DFT results

monoclinic Al3 As6 Ga1 In2 (space group Cm, No. 8) / DFT-LDA / E_f: -0.36 eV atom⁻¹
ZnCdSeTe (space group P3m1), +1% biaxial strain in the (11-20) plane / DFT (PBEsol) / strain component in the direction normal to (11-20): -0.936 %
TaVP2 (space group C2), +1% biaxial strain in the (001) plane / r2SCAN meta-GGA / first-shell Ta bond distance (max.): 2.542 Å / strain component in the direction normal to (001): -0.431 %
LiNbO3-type MgTiO3 / r2SCAN+rVV10 (remark: without LO-TO splitting) / top zone-centre optical mode: 800 cm^-1 [experiment: MgTiO3 (R-3): highest zone-centre phonon 714 cm⁻¹ (powder, 293 K, Raman spectroscopy)]
tetragonal In1 Te1 (space group I4/mcm, No. 140) / DFT (PBEsol) / a: 8.293 Å / lattice parameter c: 7.084 Å / density ρ: 6.610 g/cm3 / ⟨dNN⟩: 3.001 Å [experiment: a = 8.42, c = 7.12 Å (TlSe type (B37)), density 6.29 g/cm³ (tetragonal)]
tetragonal Ba5 Eu4 Mg4 (space group I4/m, No. 87) / PBE+U / E_f: 0.00 eV atom⁻¹
rhombohedral C7 Hf1 Ta4 W2 (space group R3m, No. 160), -0.75% biaxial strain in the (0001) plane / r2SCAN meta-GGA / a: 3.130 Å / lattice parameter c: 54.37 Å / density ρ: 14.62 g/cm3 / ⟨dNN⟩: 2.212 Å / distance from hafnium to the closest atom in its first coordination shell: 2.271 Å / first-shell Hf bond distance (max.): 2.272 Å
trigonal Ga4 Se3 Te1 (space group P3m1, No. 156), -2.4% uniaxial strain along [11-20] / vdW-DF-cx / calculated lowest direct band-gap energy E_dir: 0.472 eV
orthorhombic In3 N4 Y1 (space group Pmmm, No. 47) / DFT (PBEsol) / atomic volume: 13.0 Å³/atom
rhombohedral Al4 As2 N1 Sb1 (space group R3m, No. 160) / DFT (PBE) / atomic volume: 21.6 Å³/atom
cubic Ba1 Hf1 O6 Sr1 Ti1 (space group F-43m, No. 216) / DFT (PBE) / atomic volume: 13.6 Å³/atom
tetragonal Hf1 O8 Zr3 (space group I-42m, No. 121), on the lattice of Zr3GeO8 / DFT (PBE) / ⟨dNN⟩: 2.061 Å
monoclinic Mo3 Si5 Ti3 (space group Cm, No. 8), at 3 GPa / revTPSS / atomic volume: 15.1 Å³/atom
LaRu3As2 (space group P6/mmm), +1.6% biaxial strain in the (0001) plane, other dimensions held / DFT (PBEsol) (remark: doubtful) / E(ε) − E(0): 9.588 meV per atom
hexagonal Cr1 N2 Ti1 (space group P6_3/mmc, No. 194) / MACE-MPA-0 (machine-learned potential) / E_f: -0.95 eV atom⁻¹
monoclinic Cs2 F8 Mn1 V1 (space group P2/c, No. 13) / PBE+U / highest spin moment of any atom: 3.860 μ_B
cubic Li1 Pt3 (space group Pm-3m, No. 221) / PW91 (remark: doubtful) / ⟨vF⟩: 4.873 10⁵ m/s
orthorhombic F10 In1 K1 V2 (space group Pmma, No. 51) / PBE+U / highest spin moment of any atom: 1.900 μ_B
trigonal Mg4 S2 Se1 Te1 (space group P3m1, No. 156), -1.5% biaxial strain in the (0001) plane / DFT (PBE) / min. optical phonon freq. at Γ (imag. as negative): 35.09 cm^-1
tetragonal Co1 Mn3 (space group P4/mmm, No. 123), +2% biaxial strain in the (001) plane / DFT (PBE) (remark: doubtful) / strain component in the direction normal to (001): -1.639 %
rhombohedral F3 Hg1 Zn1 (space group R-3c, No. 167) / DFT (PBEsol) / density ρ: 8.104 g/cm3 / ⟨dNN⟩: 2.151 Å / a: 5.737 Å / lattice parameter c: 13.93 Å / average distance from the Zn site to its 6 nearest neighbors: 2.042 Å
orthorhombic Bi1 Cl2 N2 Sb1 (space group Cmmm, No. 65), at 4.5 GPa / DFT (PBE) / density of states N(E) averaged over approximately EF ± 0.2 eV: 0.243 states/eV per atom
Mo1 S4 W1, two-dimensional (2D) nanosheet, -2% uniaxial strain along a shortest lattice vector / DFT (PBEsol) / ionization potential: 5.78 eV
GaAlN2 (space group P3m1), +1.5% biaxial strain in the (0001) plane / CHGNet 0.3.0 (machine-learned potential) / E(ε) − E(0): 4.594 meV per atom / average in-plane stress (tensile positive): 4.250 GPa
Pt2GeSi (space group P21/m) / MACE-MPA-0 (machine-learned potential) / min. optical phonon freq. at Γ (imag. as negative): 29.92 cm^-1
monoclinic Ir1 Si2 Ti1 (space group P2_1/m, No. 11), +2% biaxial strain in the (001) plane, other dimensions held / PET-MAD-S 1.6 (machine-learned potential) / E(ε) − E(0): 12.82 meV per atom / average in-plane stress (tensile positive): 6.919 GPa
monoclinic Si1 Sn1 (space group Cm, No. 8) / DFT (PBEsol) / a: 22.00 Å / b-axis length: 4.195 Å / lattice parameter c: 7.373 Å / density ρ: 4.557 g/cm3 / ⟨dNN⟩: 2.505 Å / lattice parameter β (conventional cell): 109.4 degrees
monoclinic Sb4 Se3 Te3 (space group Cm, No. 8), -0.75% biaxial strain in the (001) plane / PET-OMAD-S (machine-learned potential) / atomic volume: 28.7 Å³/atom
eta-AuSn4 (space group Ccce), +0.75% biaxial strain in the (010) plane / SCAN / atomic volume: 25.4 Å³/atom [experiment: unstrained AuSn4 (Aea2): volume 24.84 Å³/atom (diffraction)]
Ta3W3Al2C4 (space group P-3m1) / DFT (PBE) / calculated bandgap: 0.00 eV
A15 Cr3Ir, -0.8% uniaxial strain along [110] / DFT (PBEsol) / atomic volume: 12.1 Å³/atom [experiment: unstrained Cr3Ir (Pm-3n): volume 12.85 Å³/atom (diffraction)]
Se2 V1, two-dimensional (2D) nanosheet / rev-vdW-DF2 / workfunction: 5.18 eV